Calculated properties

A (11-20) slab of barium disilicide (BaSi2) (P6/mmm) (6.1 Å film) was studied in PBEsol, where its mean distance to the nearest neighbour equals 2.741 Å, its distance between the film's outermost nuclei equals 4.770 Å and its shortest distance between two atoms equals 2.390 Å.
Within r2SCAN, a neutral tungsten vacancy in TaWC (P3m1) (27-atom cell, from the pure elements) is found to have a formation energy of 3.1 eV.
Phosphorus incorporated on the carbon sublattice in 2H-silicon carbide (1 in 24) was studied in PBEsol+D3(BJ) (remark: doubtful: it includes the strain energy of another functional's geometry), where its substitution energy equals 2.8 eV.
ZnGeAsP (I212121) was studied in PET-MAD-S 1.6 (machine-learned potential), where its volume equals 21 Å³/atom.
Al3InN4 (P-43m) was studied in PBEsol, where its transverse speed of sound in a polycrystal equals 4.604 km/s and its elastic Debye temperature equals 674.2 K.
the (100) marcasite-type ruthenium diantimonide surface (6.0 Å film) was studied in revPBE (remark: doubtful: it includes the strain energy of another functional's geometry), where its surface energy equals 1.5 J/m2.
molybdomenite (lead selenite) was studied in r2SCAN (remark: doubtful: it includes the strain energy of another functional's geometry), where its formation energy equals -1.2 eV/atom. Measurements on it find a formation enthalpy of -537.6 kJ/mol (monoclinic, 298 K).
the (100) perovskite barium zirconium sulfide surface (10.8 Å film) was studied in PBEsol (remark: doubtful: it includes the strain energy of another functional's geometry), where its surface energy equals 0.6 J/m2.
Mn2CoIrSi2 (Pmc21) was studied in PET-OMat-S (machine-learned potential), where its volume equals 13 Å³/atom.
Within LDA, the (010) TiMoSi2 surface (P21/m) (7.9 Å film) is found to have a density of states within about 0.2 eV of the Fermi level of 0.817 states/eV per atom.
Within PW91, a nanosheet of vanadium disulfide (VS2) (P-3m1) (1 layer) is found to have a density of states within about 0.2 eV of the Fermi level of 0.779 states/eV per atom.
Chlorine incorporated on the oxygen sublattice (next to 2 Ta) in Ba2ScTaO6 (Amm2) (1 in 18) was studied in SCAN (remark: doubtful), where its net spin moment of the cell equals 0.333 μB and its largest spin moment on one atom equals 0.095 μB.
Within PET-MAD-S 1.6 (machine-learned potential), InW (Pm-3m) is found to have an energy of mixing from W and In in the Im-3m structure of 944.9 meV/atom.
PbHgSeTe (P63mc) was studied in PBE+D3(BJ), where its theoretical band gap equals 0.5 eV.
Within revTPSS, indium antimonide (InSb) is found to have a volume of 35 Å³/atom. In the lab, it shows a volume of 33.85 Å³/atom (diffraction).
cubic calcium zirconate was studied in PBE, where its mean electronic relative permittivity equals 4.642, its long-wavelength refractive index (mean over directions) equals 2.155 and its birefringence (extraordinary less ordinary index) equals 0.000. Measurements on CaZrO3 (orthorhombic perovskite, Pnma) find a refractive index of 2.05 (at 589 nm, least principal value).
Within r2SCAN, Ge3C (P-4m2) is found to have a volume of 17 Å³/atom.
Zn3SSe2 (Cmc21) was studied in Stillinger-Weber (force field), where its volume equals 22 Å³/atom.
Within r2SCAN, a (001) slab of trititanium pentoxide (Ti3O5) (Cmcm) (5.0 Å film) is found to have a net magnetic moment of 0.0 μB/atom.
Within PBE, the (100) surface of Zn5S3SeTe (Imm2) (6.0 Å film) is found to have a surface energy of 0.3 J/m2.
Within PBEsol, Nb substituting for Re in cubic ReO3 (Pm-3m) (1 in 8) (remark: doubtful) is found to have a substitution energy of -3.1 eV.
Phosphorus incorporated on the sulfur sublattice (site 2 of 4) in BeZn3S4 (P3m1) (1 in 16) was studied in r2SCAN, where its lattice constant a equals 3.710 Å, its lattice constant c equals 12.30 Å, its mean distance from the doped site to its 4 nearest neighbours equals 2.243 Å and its change in volume per atom equals 0.090 %.
Ga4Sb3P (P-43m) was studied in LDA, where its density of states within about 0.4 eV of the Fermi level equals 0.036 states/eV per atom.
Within HSE06@PBE, the (0001) alpha-quartz silica surface (7.3 Å film) is found to have a theoretical band gap of 5.6 eV. When bulk SiO2 (quartz, P3121) is measured, the band gap is 9.0 eV (approximate).
Within r2SCAN, the (010) Nb2AsP surface (Imm2) (11.9 Å film) is found to have a mean distance to the nearest neighbour of 2.530 Å, a distance between the film's outermost nuclei of 10.42 Å and a shortest distance between two atoms of 2.467 Å.
Within PET-MAD-S 1.6+D3(BJ) (machine-learned potential), Cd2SbPS6 (Cm) is found to have a volume of 23 Å³/atom.
the (11-20) TiCuAl3 surface (P3m1) (4.2 Å film) was studied in PBEsol, where its work function equals 4.2 eV.
Within PET-OMat-S (machine-learned potential), the (11-20) CsRb3IrCuC4 surface (P3m1) (5.5 Å film) is found to have a surface energy of 0.1 J/m2.
Cr3Si (Pm-3n) was studied in LDA, where its density of states within about 0.4 eV of the Fermi level equals 0.685 states/eV per atom.
NaO3Br (P213) was studied in r2SCAN, where its hole mass (harmonic mean over directions) equals 6.346 m_e.
the (100) NbW surface (Cmmm) (9.6 Å film) was studied in WC, where its theoretical band gap equals 0.0 eV.
Within HSE03, the (11-20) surface of wurtzite AlN (P63mc) (9.4 Å film) is found to have an ionization energy of 6.5 eV. Measurements on AlN (P63mc) find an ionisation energy of 9.5 eV (air-exposed epitaxial film, unchanged after sputter and anneal, synchrotron ARUPS).